Compound; Space group; Case; Method; Remark; Result; experiment
CaPbS2; R-3m; -; r2SCAN meta-GGA; -; CBM effective mass 0.30 m_e; -
C2N2Nb3Zr; P3m1; on the lattice of TaNb3C2N2; r²SCAN+SOC; -; electronic DOS in a window of about ±0.2 eV centered on the Fermi energy 0.557 states/eV per atom; -
CuNb6Ni2Pt3; C2/m; at 5 GPa; DFT (PBEsol); -; electronic DOS in a window of about ±0.4 eV centered on the Fermi energy 0.665 states/eV per atom; -
T′-lanthanum cuprate; -; -0.75% biaxial strain in the (100) plane; DFT-LDA; -; "electronic DOS in a window of about ±0.2 eV centered on the Fermi energy 0.199 states/eV per atom; E(ε) − E(0) 1.084 meV/atom; average in-plane normal stress (+ tensile, − compressive) -1.700 GPa"; -
CoMn; R-3m; -; DFT (PBEsol); -; mean atomic volume 10.1 Å3/atom; -
Al3Co4Ge; P4/mmm; -; HSE06 hybrid DFT; doubtful; formation energy from the elements -0.37 eV atom⁻¹; -
Ca3Ga2Mg6Sr; R3m; -; DFT (PBEsol); -; electronic DOS in a window of about ±0.4 eV centered on the Fermi energy 0.633 states/eV per atom; -
F6LiRu; P312; +2% biaxial strain in the (11-20) plane; CHGNet 0.3.0 (machine-learned potential); without LO-TO splitting; highest optical phonon frequency at Γ 591 1/cm; -
Sc2Se3 (scandium(III) selenide); P2_1/m; -; DFT (PBEsol); doubtful; total (electronic + ionic) dielectric constant 19.9; -
MoAs (molybdenum monoarsenide); P-6m2; -; r2SCAN meta-GGA; -; mean atomic volume 16.1 Å3/atom; -
Ge2HfO8Sn; Cmmm; -; DFT-LDA; -; harmonic mean of the directional hole effective masses 1.481 m_e; -
Cu2MnPt; I4/mmm; +1.5% uniaxial strain along [110]; DFT (PBEsol); -; mean atomic volume 12.9 Å3/atom; -
TiNbWAl; P4mm; at 2.5 GPa; HSE06 hybrid DFT; -; "electronic DOS in a window of about ±0.2 eV centered on the Fermi energy 0.379 states/eV per atom; average Fermi velocity 3.073 10⁵ m/s"; -
CHfTi; Fmmm; on the lattice of HfMoC; DFT (PBEsol); -; electrical resistivity at 300 K 44.9 μΩ-cm; -
SiSn3O8; C2/m; -; HSE06+BSE; -; refractive index n at 589 nm with electron-hole interaction 2.006; -
PbSi7; R3; -; MS2; -; electronic DOS in a window of about ±0.2 eV centered on the Fermi energy 0.097 states/eV per atom; -
Cu3Ir3V2; P-6m2; -; DFT (PBEsol); -; "electronic DOS in a window of about ±0.2 eV centered on the Fermi energy 0.693 states/eV per atom; Voigt–Reuss–Hill shear modulus 120.1 GPa; Young's modulus E in the Hill approximation 313.2 GPa; C11 465.5 GPa; C12 194.0 GPa; C13 154.2 GPa"; -
ordered Hg0.5Zn0.5Se; I-42d; -; Stillinger-Weber (force field); -; "C44 28.79 GPa; maximum zone-centre phonon frequency ω_max of the modelled cell 313.2 1/cm; Hill-averaged Poisson ratio 0.329; isotropic aggregate V_P 3.571 km s⁻¹; polycrystalline shear wave velocity 1.803 km s⁻¹; θ_D^el 205.0 K"; -
AlGaN4Sc2; I-4; +1.6% biaxial strain in the (001) plane; DFT (PBEsol); -; "E(ε) − E(0) 2.058 meV/atom; average in-plane normal stress (+ tensile, − compressive) 1.613 GPa"; -
GeSiCSn; Cc; at 10 GPa; HISS; -; calculated energy gap 0.68 eV; -
FGdSe; P4/nmm; on the lattice of GdSF; DFT (PBEsol); without LO-TO splitting; highest optical phonon frequency at Γ 347 1/cm; -
Ba2O6RuZn; Fm-3m; -; DFT (PBEsol); "not the ground state; without LO-TO splitting"; highest optical phonon frequency at Γ 717 1/cm; -
AuH5Na2; I4mm; -; r2SCAN meta-GGA; -; "density 4.147 g/cm3; average nearest-neighbor distance ⟨d_NN⟩ 1.885 angstrom; a 5.056 angstrom; c-axis lattice parameter 7.770 angstrom; average Na-site bond length (10 nearest neighbors) 2.623 angstrom"; -
AlNbTi; P6_3/mmc; -; HSE06 hybrid DFT; -; "electronic DOS in a window of about ±0.2 eV centered on the Fermi energy 0.287 states/eV per atom; Voigt–Reuss–Hill shear modulus 88.64 GPa; Young's modulus E in the Hill approximation 222.5 GPa; C11 285.2 GPa; C12 103.0 GPa; C13 72.57 GPa"; -
Cd2MgSrZn2; P-3m1; -; r2SCAN meta-GGA; -; mean atomic volume 23.3 Å3/atom; -
InMg3Pd2; P4/mmm; -; r2SCAN meta-GGA; -; electrical resistivity at 300 K 6.8 μΩ-cm; -
C3Ca3Se; Cmmm; +0.5% uniaxial strain along [010]; HSE06 hybrid DFT; without LO-TO splitting; highest optical phonon frequency at Γ 1682 1/cm; -
ordered Ga0.6Al0.4N; I-4m2; at 4 GPa; HSE06 hybrid DFT; -; calculated energy gap 3.95 eV; Ga0.6Al0.4N (alloy, wurtzite, P63mc): band gap 4.22 eV (film, 295 K, optical transmission)
Hg4Se2Te3Zn; Imm2; +1.5% shear strain between [001] and [010]; DFT (PBEsol); -; lowest optical-branch frequency at the BZ center (negative for an imaginary mode) 14.72 1/cm; -
ClCsHORb; P1; +0.75% biaxial strain in the (001) plane; HISS; -; "calculated smallest direct gap 5.595 eV; E(ε) − E(0) 0.361 meV/atom; average in-plane normal stress (+ tensile, − compressive) 0.272 GPa"; -
ZrS (zirconium monosulfide); P4/nmm; -; optB88-vdW; -; mean atomic volume 18.2 Å3/atom; volume 19.88 Å³/atom (diffraction)
Hf2Si2TiZr; Fmm2; -; r2SCAN meta-GGA; -; mean atomic volume 18.0 Å3/atom; -